First-principles data

[PBE+D3(BJ)] VW2NbS8 (Pmm2), +1.6% biaxial strain in the (010) plane: maximum first-shell S–neighbour separation r_max = 2.450 Å, ε_zz (z normal to the (010) plane) = -0.402 %
[DFT-PBEsol] MoSeTe, 2D form, +1% in-plane biaxial strain (remark: doubtful): electron affinity χ = 4.26 eV
[HSE06@PBE] 4H-SiC (P63mc), (0001) biaxial strain, ε_∥ = -3.6%, ε_⊥ = 0: computed E_gap = 2.92 eV [expt.: unstrained SiC (4H, P63mc): band gap = 3.26 eV (indirect)]
[PET-OMAD-S (machine-learned potential)] cubic CaF2 (remark: without LO-TO splitting): highest Γ-point phonon frequency = 317 1/cm [expt.: highest zone-centre phonon = 320 cm⁻¹ (fluorite, Raman spectroscopy)]
[TPSS] ZrTa (P4/mmm): volume = 20.2 Å3/atom
[HSE06@PBE] CdI2-type HfS2, ε_biax = +1.6% in the (0001) plane: computed E_gap = 1.86 eV [expt.: unstrained HfS2 (1T octahedral layered, P-3m1): band gap = 1.96 eV]
[DFT-PBE] MoS2, 2D form, uniaxial strain ε_yy = -1.6%, y in-plane and ⊥ shortest lattice vector: computed E_gap = 1.74 eV
[DFT-PBEsol] PdPt3SiGe3 (Pm), ε_biax = +0.8% in the (010) plane: density of states N(E) averaged over approximately E_F ± 0.2 eV = 0.251 states/eV per atom, E(ε) − E(0) = 1.178 meV atom⁻¹, average in-plane stress (tensile positive) = 1.603 GPa
[DFT-PBE] TiMoN2 (P3m1): unit-cell parameter a = 3.095 Å, cell parameter along the c axis = 5.793 Å, mass density = 5.937 g/cm^3, average nearest-neighbor distance = 1.951 Å
[r2SCAN+D3(BJ)-ATM] Zn4S3Se (P3m1): computed E_gap = 2.22 eV
[r2SCAN+rVV10] ordered Mg0.5Zn0.5SnO2 (Imm2), at 3 gigapascals: computed direct band gap = 1.661 eV
[DFT-PBEsol] NbNi3 (Pmmn), ε_biax = +0.75% in the (001) plane: density of states N(E) averaged over approximately E_F ± 0.2 eV = 0.654 states/eV per atom, E(ε) − E(0) = 1.454 meV atom⁻¹, average in-plane stress (tensile positive) = 2.828 GPa